Simulation summary

VASP (PBE) gives TaC on 2.5 nm HfO2 and 0.5 nm SiO2, oxygen plane with 3 C, contact plane with 2 W, second plane with 1 N a threshold voltage V<sub>th</sub> of 0.443 V, a log10 of the gate leakage J<sub>leak</sub> of -6.71 A/cm², an areal carrier density in the channel of 3.89 10¹²/cm² and an effective workfunction of 4.65 eV. PBEsol energies in the five-frequency model gives Sb in Cu at 300 °C and +0.4 GPa (remark: positive pressure is hydrostatic tension) an E<sub>a</sub> for solute diffusion of 1.71 eV. r2SCAN ΔSCF with a full core hole predicts that HO–Si(O)(O)–Si–OH dimers at +1% strain has an O 1s BE shift of 0.57 eV, a Si 2p core-level shift of the left atom of 2.48 eV and a right-atom Si 2p BE shift of 0.98 eV. VASP (PBEsol) predicts that germanium–silicon with 5% silicon content, grown at 550 °C and doped with aluminum to 10^20.11 atoms/cm³ has a log10 of the free hole concentration p in cm⁻³ of 20.11, a log₁₀(solubility/cm⁻³) of 20.48 and a supersaturation Δμ of -0.208 eV. DFT (r2SCAN) predicts that Hf2SnN MAX phase [P63/mmc] has a ΔH<sub>f</sub> of -1.09 eV per atom. hybrid DFT (HSE06) predicts that US2O9 [P-1] has a calculated bandgap of 4.74 eV. DFT (r2SCAN) predicts that cubic NbIrSn [F-43m] has a ΔH<sub>f</sub> of -0.65 eV per atom. r2SCAN+rVV10 gives PbBi2Nb2O9 [I4/mmm] a mean atomic volume of 13.3 Å³ per atom. Experiment gives PbBi2Nb2O9 (I4/mmm) a volume of 13.78 Å³/atom (diffraction). DFT (r2SCAN) gives NdZn2 [Imma] a ρ of 7.22 g/cm³, a decomposition energy ΔE<sub>d</sub> (compound minus competing phases) of -45 meV/atom and an electronic DOS g(E<sub>F</sub>) of 0.81 per eV per atom. DFT (r2SCAN) gives W8Si16H [Pmm2] (no spin) a mean atomic volume of 13.0 Å³ per atom. r2SCAN+rVV10 gives the tetragonal La<sub>2</sub>RuIr(101) surface [I4/mmm] a surface energy σ of 1.04 J/m². DFT (r2SCAN) gives PbFCl-type NdSF (remark: 4f moments left out) a net spin moment of 0.00 Bohr magnetons per atom. DFT (r2SCAN) gives triclinic PbLaSnF<sub>7</sub> [P1] (no spin) a ρ of 6.07 g/cm³. Our DFT code (PBEsol) gives Ge: germanium with 2 C added and 3 Ge removed, structure eacf4d an energy change from the start of -0.11 eV. r2SCAN+rVV10 gives LiCu3SiS4 [Pnma] a mean atomic volume of 16.2 Å³ per atom. DFT (r2SCAN) predicts that trigonal CsLaO<sub>2</sub> [P-3m1] has a ΔH<sub>f</sub> of -2.71 eV per atom.